We ran PBE on Ni6Cd2HgPb3 (space group P-6m2, No. 187) and found that its volume per atom is 18.3 A^3/atom.
When HfSi2N4 (space group R3m, No. 160) is calculated with PET-OMAD-S (machine-learned potential), the volume per atom is 10.0 A^3/atom.
We ran MACE-MPA-0 (machine-learned potential) on ordered LuGa0.5Al0.5O3 (space group R3, No. 146) and found that its volume per atom is 11.5 A^3/atom.
In the lab, Zr2CS (P63/mmc) shows a volume of 15.12 Å³/atom (diffraction). We ran PET-OMat-S (machine-learned potential) on Zr2CS MAX phase and found that its volume per atom is 15.5 A^3/atom.
We ran PBEsol on NiRhCuAl (space group Pmm2) and found that its volume per atom is 12.3 A^3/atom.
When SbAsP2 (space group P1, No. 1) is calculated with PBE+D3(BJ), the volume per atom is 21.3 A^3/atom.
When CuSnO2 (space group P4mm, No. 99) is calculated with rev-vdW-DF2, the volume per atom is 15.5 A^3/atom.
We ran PET-OMAD-S (machine-learned potential) on Na2InPb (space group P6_3/mmc, No. 194) and found that its volume per atom is 30.0 A^3/atom.
Experimentally, NiF2 (P42/mnm) has a volume of 11.11 Å³/atom (diffraction). We ran WC on rutile-type NiF2 (remark: doubtful) and found that its volume per atom is 10.7 A^3/atom.
We ran PBEsol+D3 on ordered Mg0.5Zn0.5O (space group P4/mmm, No. 123) and found that its volume per atom is 9.4 A^3/atom.
We ran PBEsol on CdHg2Se3 (space group P3m1, No. 156) and found that its volume per atom is 28.8 A^3/atom.
When GeC3Si6 (space group Cm, No. 8) is calculated with PBEsol, the volume per atom is 14.2 A^3/atom.